DFT results

* Nb3Al [P4/mmm], [110], [001] shear strain component = +1.5%: r²SCAN average nearest-neighbor distance ⟨d_NN⟩ 2.816 angstrom, min. Nb–1NN distance 2.814 angstrom, distance from Nb to its farthest first-shell neighbor 3.394 angstrom
* Ba4AgYO6 [Cmcm], at 20 GPa: GGA-PBEsol electron band mass 0.60 m_0
* wurtzite InN [P6_3mc]: DFT-LDA mean atomic volume 15 A^3/atom; vs measured: volume = 15.39 Å³/atom (diffraction)
* NbFe2Ni8 [C2/m]: GGA-PBEsol average of the 12 shortest interatomic distances from the Ni site 2.505 angstrom
* SrGaSiH [P3m1], +2.4% biaxial strain in the (10-10) plane: GGA-PBEsol mean atomic volume 19 A^3/atom; vs measured: unstrained SrGaSiH (P3m1): volume = 19.00 Å³/atom (diffraction)
* ordered In2.5Al0.5N2P [R3]: r²SCAN crystal density 5.648 g/cm3, average nearest-neighbor distance ⟨d_NN⟩ 2.152 angstrom, lattice parameter along the a axis 6.320 angstrom, cell parameter along the c axis 18.34 angstrom, average of the 4 shortest interatomic distances from the In site 2.305 angstrom
* VZnGa [P6_3/mmc]: GGA-PBEsol total magnetic moment per atom 0.3 Bohr magnetons per atom
* Co8NiPt [P3m1]: PET-OMat-S (machine-learned potential) Voigt–Reuss–Hill shear modulus 95.22 GPa, Young's modulus E in the Hill approximation 242.0 GPa, elastic stiffness c11 325.8 GPa, elastic stiffness c12 123.2 GPa, elastic stiffness c13 89.08 GPa, elastic stiffness c33 331.1 GPa
* M-Nb2O5: r2SCAN+SOC electron band mass 0.53 m_0; vs measured: Nb2O5 (α): electron mass = 4 m_e (oxygen-deficient, n-type, Seebeck effect)
* CrCo4Ga3 [P4/mmm]: GGA-PBEsol K_0 209 GPa
* Ni5CuSi4 [P4/mmm]: N12 N(E) within ~0.2 eV of E_F 0.371 states/eV per atom
* ZrFe2In [P4/mmm]: GGA-PBEsol total magnetic moment per atom 0.2 Bohr magnetons per atom
* Ge2SiN4 [I-42d], +1% [001] uniaxial strain: GW (G0W0@r2SCAN) computed smallest direct gap 4.678 eV, median optical transition energy 10.95 eV
* YFeIn5 [P4/mmm]: GGA-PBEsol (remark: not the ground state) N(E) within ~0.2 eV of E_F 0.594 states/eV per atom, near-E_F spin polarization -45.15 %, maximum site-projected spin moment 0.932 μ_B
* La2NBr2 [P-3m1]: SG4 (remark: doubtful: it includes the strain energy of another functional's geometry) E_form -1.7 eV/atom
* ordered Ti1.5Zr0.5BiP [P-3m1], ordered P3m1 structure with 4% unlike-atom pairs: WC computed bandgap energy 0.0 eV
* VRu2NbN4 [P3m1]: PET-OMat-S (machine-learned potential) minimum optical phonon frequency ω_min at the Γ point (imaginary modes negative) -107.8 cm-1
* Cu3AgIn5 [I-4m2], [001], [100] shear strain component = +1.5%: r²SCAN computed bandgap energy 0.0 eV
* Cu8Ga [I4/mmm], ε = +2% along [001], all other strain components zero: WC N(E) within ~0.2 eV of E_F 0.321 states/eV per atom
* Cr3Mo3Si2 [R-3], +2% [1-100] uniaxial strain: r²SCAN lattice parameter along the a axis 6.752 angstrom, cell parameter along the c axis 16.14 angstrom, crystal density 7.917 g/cm3, average nearest-neighbor distance ⟨d_NN⟩ 2.367 angstrom, min. Mo–1NN distance 2.371 angstrom, distance from Mo to its farthest first-shell neighbor 2.969 angstrom
* Cd2SiO4 [Pbam]: GGA-PBEsol Voigt–Reuss–Hill shear modulus 59.35 GPa, Young's modulus E in the Hill approximation 160.7 GPa, isotropic Poisson ratio (VRH) 0.354, polycrystalline longitudinal sound velocity 6.151 km/s, isotropic aggregate V_S 2.926 km/s
* SrYMg4Pt2 [Amm2], -1% [100] uniaxial strain: r²SCAN N(E) within ~0.2 eV of E_F 0.564 states/eV per atom, energy difference ΔE with respect to the unstrained lattice 0.446 meV/atom, uniaxial tensile stress (negative in compression) -0.632 GPa
* Li4Zn3 [I4/mmm]: r²SCAN mean atomic volume 15 A^3/atom
* MgAg2F8 [I422]: PET-MAD-S 1.6 (machine-learned potential) mean atomic volume 13 A^3/atom
* NiPbH6 [R-3m]: HSE06+BSE n_BSE(589 nm) 3.342
* ordered Mn3Si0.5Ge0.5C [I-42m], ε_biax = +3% in the (001) plane: r2SCAN+rVV10 total magnetic moment per atom 1.5 Bohr magnetons per atom
* ordered In0.75Al0.25Sb [P4/mmm]: HSE (remark: doubtful) N(E) within ~0.2 eV of E_F 0.462 states/eV per atom
* CsCl-type SnTe: MS2 mean atomic volume 27 A^3/atom; vs measured: SnTe (Fm-3m): volume = 31.11 Å³/atom (diffraction)
* Nb4W3Mo2 [P-3m1]: DFT-LDA E_form -0.1 eV/atom
* FeCo4Pt [P6/mmm], +1.5% shear strain between [0001] and [11-20]: optB88-vdW N(E) within ~0.2 eV of E_F 0.854 states/eV per atom, near-E_F spin polarization -68.36 %, maximum site-projected spin moment 2.656 μ_B
* C8H8BrNO2 [P2_1], at 2 GPa: rVV10 mean atomic volume 9 A^3/atom; vs measured: C8H8BrNO2 (P21) at ambient pressure: volume = 10.97 Å³/atom (296 K, diffraction)
* LaLuV2O8 [I-4m2], ε_biax = -2.4% in the (100) plane: v2-sregTM computed smallest direct gap 3.198 eV